Simulation summary

When ZrAuZn2 [Cmcm] is calculated with r2SCAN, the volume per atom is 16.9 Å3/atom.
When L10 iron platinum [P4/mmm] is calculated with r2SCAN, the volume per atom is 13.9 Å3/atom. When it is measured, the volume is 13.70 Å³/atom (diffraction).
When KNb2S4 [Imm2] is calculated with r2SCAN, the volume per atom is 22.8 Å3/atom.
We ran r2SCAN on La6Rh2Ag [P-31m] and found that its volume per atom is 35.4 Å3/atom.
When Ba2BiInS5 [Cmc21] is calculated with HSE06, the volume per atom is 27.6 Å3/atom. In the lab, it shows a volume of 27.36 Å³/atom (293 K, diffraction).
We ran r²SCAN+rVV10 on InSnSb [P3m1] and found that its volume per atom is 28.8 Å3/atom.
We ran r²SCAN+rVV10 on Ag2InGaTe4 [I-4] and found that its volume per atom is 31.8 Å3/atom.
When rubidium chromate [Pnma] is calculated with r2SCAN, the volume per atom is 18.5 Å3/atom. Experiment gives it a volume of 18.45 Å³/atom (293 K, diffraction).
We ran r2SCAN on Sc4P3S [Cmmm] and found that its volume per atom is 18.5 Å3/atom.
When alpha'-strontium orthosilicate [Pnma] is calculated with r2SCAN, the volume per atom is 13.9 Å3/atom.
We ran r2SCAN on 3R-AgScO2 and found that its volume per atom is 13.8 Å3/atom.
When Pd13Ge2 [P-1] is calculated with r²SCAN+rVV10, the volume per atom is 14.7 Å3/atom.
When HfTa2C [Cmmm] is calculated with r2SCAN, the volume per atom is 16.0 Å3/atom.
When Li2GeO3 [Cmc21] is calculated with HSEsol, the volume per atom is 10.4 Å3/atom. When it is measured, the volume is 10.66 Å³/atom (diffraction).
When (C6H16O2N4)F2 [P21/c] is calculated with HSE06+D3, the volume per atom is 8.3 Å3/atom.
When SrCa2P2 [P-3m1] is calculated with r2SCAN, the volume per atom is 28.6 Å3/atom.